With PET-MAD-S 1.6 (machine-learned potential), we obtain for Mg7Ga [#225] (remark: without LO-TO splitting) a highest-frequency Γ mode without LO–TO splitting of 281 1/cm.
With DFT (r2SCAN), we obtain for Au6Bi3Te2Se [#8] (lattice fixed to that of Au6Sb3Te2Se) a frequency of the lowest Γ-point optical mode (negative values denote imaginary frequencies) of 37.01 1/cm.
Calculations on Ni3Sb [#221] with DFT (r2SCAN) yield a unit-cell parameter a of 3.692 Å, a density of 9.828 g cm⁻³, a mean NN distance of 2.611 Å and a mean interatomic distance between antimony and its 12 nearest neighbouring atoms of 2.611 Å.
With hybrid DFT (HSE06), we obtain for AlNbO4 [#13] a density of 5.107 g cm⁻³, a mean NN distance of 1.887 Å, a unit-cell parameter a of 4.528 Å, a b-axis lattice constant of 5.441 Å, a lattice constant c of 4.855 Å and a β (conventional cell) of 91.66 degrees.
Calculations on Ba2EuCaMg2 [#139] with MACE-MPA-0 (machine-learned potential) (remark: not the ground state) yield a frequency of the lowest Γ-point optical mode (negative values denote imaginary frequencies) of 42.85 1/cm.
As measured, HgCN2 (P21/c) has a = 5.552 Å (diffraction by Liu et al., on the paper's own axes). With r²SCAN+rVV10, we obtain for HgCN2 [P21/c] (-1.2% uniaxial strain along [001]) a unit-cell parameter a of 5.480 Å, a b-axis lattice constant of 7.010 Å, a lattice constant c of 6.642 Å, a density of 6.694 g cm⁻³, a mean NN distance of 1.435 Å and a shortest N nearest-neighbour distance of 1.187 Å.
With DFT (PBEsol), we obtain for Sc2PO [R-3m] (remark: without LO-TO splitting) a highest-frequency Γ mode without LO–TO splitting of 419 1/cm.
As measured, unstrained CaMoO4 (I41/a) has a band gap of 3.87 eV (powder, optical band gap). With DD-RSH-CAM, we obtain for scheelite-type CaMoO4 (biaxial ε_∥ = +2%, (110) plane) a calculated energy band gap of 6.47 eV.
Calculations on Cs2HfCl4Br2 [#12] with M11 yield a calculated energy band gap of 10.24 eV.
With r²SCAN+SOC, we obtain for CdZn3SeTe3 [Amm2] a directional harmonic mean hole mass ⟨1/m_h*⟩⁻¹ of 0.210 m_0.
With DFT (r2SCAN), we obtain for GaAl2N3 [#164] (-1% [11-20] uniaxial strain) an average strain perpendicular to the loading direction of 0.183 %.
With DFT (PBEsol), we obtain for Zr2PdAl3 [R-3m] a room-temperature resistivity of 55.9 μΩ·cm.